First-principles data

Formula & Space group & Case & expt. & Method & Remark & Result \\
\hline
WNbSi$_{2}$C$_{4}$ & No. 156 & - & - & MACE-MPA-0 (machine-learned potential) & without LO-TO splitting & maximum zone-center phonon frequency (no LO-TO splitting) 706 cm-1 \\
Li3BrICl & Cc & +1.5% biaxial strain in the (100) plane & - & PBEsol & without LO-TO splitting & maximum zone-center phonon frequency (no LO-TO splitting) 362 cm-1 \\
SnFe$_{2}$Zr$_{2}$ & No. 65 & - & - & PBEsol & - & B$_{0}$ 130 GPa \\
Rh$_{2}$Cr & No. 12 & - & - & PBEsol & - & heat of formation -0.05 eV/atom \\
SnSe2O6 & P21/c & -2.4% biaxial strain in the (100) plane & - & HSE06 & - & V/N 14.9 Å3/atom \\
Na$_{3}$SbSe$_{4}$ & No. 121 & - & Na3SbSe4 (I-43m): volume = 26.38 Å³/atom (diffraction) & MACE-MPA-0 (machine-learned potential) & - & V/N 33.4 Å3/atom \\
MnSiO3 & R-3 & - & MnSiO3 (P-1): volume = 11.60 Å³/atom (diffraction) & PBEsol & - & V/N 9.4 Å3/atom \\
Mo$_{3}$Nb$_{2}$N$_{5}$ & No. 187 & - & - & PET-MAD-S 1.6 (machine-learned potential) & - & lowest Γ-point phonon frequency excluding acoustic modes (imaginary reported as negative) 78.69 cm-1 \\
Zr$_{2}$HfS$_{4}$Se$_{2}$ & No. 164 & - & - & rVV10 & without LO-TO splitting & maximum zone-center phonon frequency (no LO-TO splitting) 317 cm-1 \\
Ga$_{2}$Au$_{2}$MgBa & No. 164 & - & - & r2SCAN & - & density 8.402 g/cc; avg. NN distance r$_{NN}$ 2.814 Å; cell length a 4.497 Å; unit-cell parameter c 7.841 Å; mean Ga-site bond distance (CN = 7) 2.802 Å \\
MgCdSe2 & P-4m2 & +0.75% biaxial strain in the (100) plane & - & LDA & - & energy difference ΔE with respect to the unstrained lattice 0.645 meV atom⁻¹; mean in-plane stress σ$_{∥}$ (positive = tensile) 0.596 GPa \\
AcGaF6 & R-3m & at 12 GPa & - & r2SCAN & - & calculated direct band gap 7.777 eV \\
Sr2OIBr & Ima2, no. 46 & -0.75% biaxial strain in the (100) plane & - & r²SCANh & - & calculated direct band gap 4.831 eV; energy difference ΔE with respect to the unstrained lattice 0.458 meV atom⁻¹; mean in-plane stress σ$_{∥}$ (positive = tensile) -0.336 GPa \\
RuTi$_{2}$ScN & No. 140 & - & - & r2SCAN & - & density of states within about 0.2 eV of the Fermi energy 0.893 states/eV per atom \\
MAX-phase GaNb$_{2}$C & - & (10-10) biaxial strain, ε = +1.6% & - & CHGNet 0.3.0 (machine-learned potential) & without LO-TO splitting & maximum zone-center phonon frequency (no LO-TO splitting) 371 cm-1 \\
In$_{2}$Cu$_{3}$PdZr$_{2}$ & No. 115 & - & - & SCAN+rVV10 & - & density of states within about 0.2 eV of the Fermi energy 0.230 states/eV per atom \\